Simulation summary

Rb6BiAs [No. 123]; HSE06+D3(BJ); calculated lowest direct bandgap: 0.551 eV
In2AlPAs2 [No. 119]; r2SCAN; calculated lowest direct bandgap: 0.911 eV
ordered Cd0.2Zn0.8S [No. 119]; r2SCAN; calculated lowest direct bandgap: 2.199 eV [lab value: Cd0.2Zn0.8S (alloy, F-43m): band gap = 3.25 eV (film, 190 nm, optical absorption)]
rutile stannic oxide, biaxial ε_∥ = +2%, (001) plane; GW (G0W0 from PBEsol); calculated lowest direct bandgap: 2.163 eV [lab value: SnO2 (P42/mnm): band gap = 3.7 eV (n-type)]
ordered Ge2.5Si0.5N4 [No. 6], biaxial ε_∥ = -2%, (100) plane; PBEsol; calculated lowest direct bandgap: 2.593 eV
ordered Al0.25Ga0.75BNP [No. 187], biaxial ε_∥ = +2%, (0001) plane; HSE06@PBE; calculated lowest direct bandgap: 0.877 eV
LaScF6 [No. 164]; PBE; calculated lowest direct bandgap: 5.158 eV
B4N3P [No. 8], [010], [100] shear strain component = +1.2%; PBE; calculated lowest direct bandgap: 2.074 eV